Calculated properties

lanthanum hexaboride (LaB6) (Pm-3m)
functional: DFT (LDA)
lattice parameter along the a axis: 4.098 Å
experiment: a = 4.145 Å

cubic double perovskite barium magnesium tungstate
functional: vdW-DF-cx
average volume per atom: 13 Å3/atom
experiment: volume = 13.35 Å³/atom (diffraction)